Calculated properties

Pt in R-3m, -1% biaxial strain in the (0001) plane by PET-MAD-S 1.6 (machine-learned potential) → average volume per atom 15.4 A^3/atom; vs experiment: unstrained Pt (Fm-3m): volume = 15.08 Å³/atom (diffraction)
Na3AsS4 in I-43m by DFT-LDA → conduction-band effective mass 0.51 m_e